DFT results

ZB indium monophosphide (-0.75% biaxial strain in the (001) plane) was studied in GFN1-xTB (tight binding), where its V/N equals 26.5 Å³/atom. When unstrained InP (F-43m) is measured, the volume is 25.27 Å³/atom (diffraction). zinc blende ZnSe (F-43m, #216) (+0.75% biaxial strain in the (001) plane) was studied in HSE06@PBE, where its calculated band gap equals 2.30 eV. Experimentally, unstrained ZnSe (cubic, F-43m) has a band gap of 2.6 eV. Within GGA-PBEsol, Ti<sub>2</sub>VCN<sub>2</sub> (I4mm, #107) is found to have a lowest zone-center optical phonon frequency (negative if imaginary) of 214.6 1/cm. Within rSCAN, rock salt rubidium fluoride (Fm-3m, #225) (remark: doubtful) is found to have a hole effective mass m<sub>h</sub>* harmonically averaged over directions of 2.839 m_e. Within GGA-PBEsol, HfPdSi (hafnium palladium silicide) (Pnma, #62) is found to have a K<sub>0</sub> of 186 GPa. ordered Hg<sub>0.5</sub>Cd<sub>0.5</sub>S (R3m, #160) was studied in GGA-PBEsol (remark: doubtful: the gap is so narrow that the bands may be crossed or inverted), where its calculated band gap equals 0.10 eV. WRuN (tungsten ruthenium nitride) (R3m, #160) was studied in GGA-PBE, where its electronic density of states near the Fermi level (within about 0.2 eV) equals 0.530 states/eV per atom and its mean magnitude of the group velocity on the Fermi surface equals 3.213 10⁵ m/s. 1T-palladium ditelluride (-0.8% biaxial strain in the (0001) plane) was studied in SevenNet-0 (machine-learned potential), where its elastic strain energy equals 0.519 meV atom⁻¹ and its average in-plane stress (σ<sub>xx</sub> + σ<sub>yy</sub>)/2 (tensile > 0) equals -0.400 GPa. C15 Au<sub>2</sub>Bi was studied in r2SCAN+D3(BJ), where its electronic density of states near the Fermi level (within about 0.2 eV) equals 0.226 states/eV per atom. Within SevenNet-0 (machine-learned potential), intermetallic CoCuAl<sub>3</sub> (P3m1, #156) is found to have a C<sub>44</sub> of 37.58 GPa, a Voigt-Reuss-Hill Poisson ratio ν<sub>VRH</sub> of 0.349, a polycrystalline longitudinal sound velocity of 6.062 km s⁻¹, a polycrystalline shear wave velocity of 2.921 km s⁻¹ and a Debye temperature from elastic constants of 404.1 K. Within PET-OMat-S (machine-learned potential), frankdicksonite (barium difluoride) (-2% biaxial strain in the (111) plane) is found to have an elastic strain energy of 4.948 meV atom⁻¹ and an average in-plane stress (σ<sub>xx</sub> + σ<sub>yy</sub>)/2 (tensile > 0) of -1.986 GPa. cubic perovskite cesium calcium tribromide (Pm-3m, #221) was studied in r²SCAN, where its crystallographic density D<sub>x</sub> equals 3.672 g/cm^3, its average distance from each atom to its closest neighbor equals 3.094 angstrom, its lattice constant a equals 5.714 angstrom and its mean Br-site bond distance (CN = 2) equals 2.857 angstrom. In the lab, it shows a = 5.69 Å. In the lab, CsCaBr3 (Pm-3m) shows a density of 3.72 g/cm³ (Eu2+-doped). beta-CoGa was studied in MACE-MPA-0 (machine-learned potential), where its V/N equals 12.0 Å³/atom. In the lab, it shows a volume of 11.92 Å³/atom (diffraction). HfZrCSi (P4/mmm, #123) was studied in GGA-PBEsol (remark: without LO-TO splitting), where its top zone-centre optical mode equals 477 1/cm. Within revPBE+D3(BJ), zinc-blende ZnS (F-43m) (at 5 GPa) is found to have a calculated minimum vertical band gap of 2.538 eV. In experiments on ZnS (sphalerite, F-43m) at ambient pressure, the band gap is 3.6 eV (at Γ). Within PET-MAD-S 1.6 (machine-learned potential), ordered Ge<sub>0.5</sub>Si<sub>0.5</sub>C (P-4m2, #115) (-0.5% uniaxial strain along [001]) is found to have an elastic strain energy of 0.226 meV atom⁻¹ and a uniaxial stress (tension positive) of -1.349 GPa.